First-principles data

| Formula | Symmetry | Case | lab value | Functional | Remark | Result |
|---|---|---|---|---|---|---|
| monoclinic wolframite scandium niobate | - | - | - | PBEsol | - | G_Hill 65.30 GPa; Young's modulus (Voigt–Reuss–Hill average) 174.2 GPa; Poisson's ratio (Voigt–Reuss–Hill average) 0.334; longitudinal sound velocity v_l (polycrystalline) 7.346 km/s; polycrystalline shear wave velocity 3.668 km/s |
| Li2PBiO6 | #146 | - | - | r2SCAN+rVV10 | - | average electron effective mass 0.56 m0 |
| 4H-silicon carbide | - | started as P63mc | formation enthalpy = -66.6 kJ/mol (4H) | r2SCAN | doubtful: it includes the strain energy of another functional's geometry | formation energy from the elements -0.36 eV per atom |
| HfZrSnSe6 | #156 | - | - | r2SCAN+D3(BJ) | - | lattice parameter along the a axis 3.786 Å; c 18.61 Å; theoretical density 6.198 g cm⁻³; ⟨d_NN⟩ 2.687 Å |
| Sr2Ni2Al | Fdd2 | - | - | PBE | - | maximum atom-resolved spin moment 0.000 μ_B |
| Al2GaAs3 | #156 | - | - | SevenNet-0 (machine-learned potential) | - | V/N 23.6 Å³/atom |
| ZrTiO4 (zirconium titanate) | #65 | +2.4% biaxial strain in the (001) plane | - | LDA | - | average in-plane normal stress (+ tensile, − compressive) 8.451 GPa |
| GaAlSb2 | P-4m2 | at 4 GPa | - | BLYP | - | V/N 29.4 Å³/atom |
| Li2PdBr4 (lithium tetrabromopalladate(II)) | #123 | - | - | RPBE | - | formation energy from the elements -0.90 eV per atom |
| WMo3Si8 | #12 | +0.8% biaxial strain in the (001) plane | - | r2SCAN | - | V/N 13.6 Å³/atom |
| Cs2TeCl3Br3 | #160 | - | - | PET-OMAD-S+D3(BJ) (machine-learned potential) | - | elastic stiffness coefficient c44 7.60 GPa; Poisson's ratio (Voigt–Reuss–Hill average) 0.274; longitudinal sound velocity v_l (polycrystalline) 2.502 km/s; polycrystalline shear wave velocity 1.395 km/s; Debye temperature derived from elastic moduli 147.1 K |
| HfZrTi2Re8 | P3m1 | - | - | PBE | - | formation energy from the elements -0.29 eV per atom |
| YAlO3 | R-3c | - | - | LDA | - | frequency of the lowest Γ-point optical mode (negative values denote imaginary frequencies) 26.22 cm⁻¹ |
| SnCSi2O8 | #5 | -2.25% biaxial strain in the (001) plane | - | PBEsol | doubtful | reciprocal of the direction-averaged inverse hole effective mass 3.388 m0 |
| SnCdO2 | - | sheet | - | PBE | - | in-plane ⟨Y_2D⟩ 18.89 N/m |
| pyrite iron disulfide | - | - | highest zone-centre phonon = 430 cm⁻¹ (pyrite, cubic, single crystal, 300 K, micro-Raman) | PBEsol | without LO-TO splitting | top zone-centre optical mode 441 cm⁻¹ |
| ZrSi2N4 | #6 | +2% uniaxial strain along [100] | - | PBE0 | - | computed E_g^dir 4.176 eV |
| Al4AsPSb2 | Pm | - | - | PBE | - | average distance from the Al site to its 4 nearest neighbors 2.567 Å |
| SnGeBiSb3Te8 | #6 | - | - | PBE | - | V/N 31.9 Å³/atom |
| GaAl3N4 | #215 | - | GaAl3N4 (alloy, P63mc): band gap = 5.2 eV (film, doped, 295 K, photoluminescence) | PBE0 | - | computed E_g^dir 5.387 eV |
| cubic potassium hexafluorosilicate | #225 | +3% uniaxial strain along [111] | - | PBEsol | - | strain energy 1.060 meV atom⁻¹; uniaxial stress (+ tensile, − compressive) 0.784 GPa |
| ZrTiV2O8 | #8 | - | - | PBEsol | - | formation energy from the elements -2.81 eV per atom |
| W2SSeTe2 | #156 | at 1 GPa | - | HSE06@PBE | - | computed E_g^dir 1.535 eV |
| GaAl2P3 | #119 | -1% biaxial strain in the (100) plane | - | PBEsol | - | c 16.20 Å; theoretical density 2.986 g cm⁻³; ⟨d_NN⟩ 2.349 Å; shortest Al–X distance (X in the first shell) 2.349 Å; longest Al bond length in the first coordination shell 2.361 Å; lattice strain Δd/d_0 of the (100) planes 0.650 % |
| As2SeTe2 | R3m | - | - | PET-OMat-S+D3(BJ) (machine-learned potential) | - | frequency of the lowest Γ-point optical mode (negative values denote imaginary frequencies) 33.69 cm⁻¹ |
| CrMo7N8 | #156 | - | - | PBEsol | doubtful: it includes the strain energy of another functional's geometry | formation energy from the elements -0.63 eV per atom |
| In2Ga2SSe3 | #156 | +1% uniaxial strain along [1-100] | - | PBE+D3(BJ) | - | strain energy 0.539 meV atom⁻¹; uniaxial stress (+ tensile, − compressive) 0.662 GPa |
| Ga2MoO6 | #136 | - | - | r2SCAN | - | V/N 10.3 Å³/atom |
| In2B2N3As | #187 | - | - | r2SCAN | - | computed bandgap 0.00 eV |
| Hf2CN | #8 | - | - | PET-OMat-S (machine-learned potential) | - | V/N 12.1 Å³/atom |
| Sc3InN4 | Cmmm | +2% uniaxial strain along [001], other dimensions held | - | GW (G₀W₀@PBE) | - | computed E_g^dir 1.662 eV |
| Li5Sb | #155 | -0.8% biaxial strain in the (0001) plane | - | PBE | - | lattice parameter along the a axis 5.075 Å; c 14.63 Å; theoretical density 2.388 g cm⁻³; ⟨d_NN⟩ 2.874 Å; shortest Li–X distance (X in the first shell) 2.858 Å; longest Li bond length in the first coordination shell 3.104 Å |